DFT results

La2InS4Cl [Pbam]
functional: r²SCAN+rVV10
net moment: 0.0 μB/atom

YFe2Co2 [I4/mmm, tetragonal]
functional: r2SCAN
energy of formation: 0.0 eV/atom

Ba6Pd [P21/m, monoclinic]
functional: r2SCAN
largest atomic moment: 0.14 μB
magnetisation: 0.01 T
size of the spin polarisation at Fermi level: 3 %
lead of parallel spins over the best other order: 44 meV per magnetic atom

Ni6Ge2Si [P-62m, hexagonal]
functional: r2SCAN
shear modulus: 54.9 GPa
Young's modulus: 150 GPa

Mo3Si2 [P4/mbm, tetragonal], non-spin-polarized
functional: PBE
volume: 14 Å³/atom

KCoS2 [C2/c, monoclinic]
functional: r2SCAN
volume: 24 Å³/atom

Co2CrI6 [Pnnm]
functional: r²SCAN+U+rVV10
volume: 32 Å³/atom

Zn2FeScO5 [P63/mmc, hexagonal]
functional: r²SCAN+U
density: 4.96 g/cm³
energy above competing phases: 24 meV/atom

W2ReB2C [Cmmm, orthorhombic]
functional: BEEF-vdW
volume: 11 Å³/atom

LaTcO3 [Pnma, orthorhombic]
functional: r2SCAN
density: 7.41 g/cm³
energy above competing phases: 98 meV/atom
cohesive energy: 6.32 eV/atom

Bi2MgTe4 [R-3m, rhombohedral]
functional: r²SCAN+rVV10
volume: 33 Å³/atom

CeCoIn5 [P4/mmm, tetragonal]
functional: r2SCAN
volume: 23 Å³/atom
experiment: volume 22.80 Å³/atom (diffraction)

ThAgSi [P-6m2, hexagonal]
functional: r2SCAN
remark: the magnetic order is undecided
largest atomic moment: 0.11 μB
magnetisation: 0.06 T
size of the spin polarisation at Fermi level: 27 %
lead of parallel spins over the best other order: 3 meV per magnetic atom

CsCo2O4 [I-4]
functional: r²SCAN+U
density: 3.87 g/cm³

KLi2Te2 [I4/mmm]
functional: PBE
volume: 29 Å³/atom

Pb2TiReO6 [P-1]
functional: r2SCAN
energy of formation: -2.0 eV/atom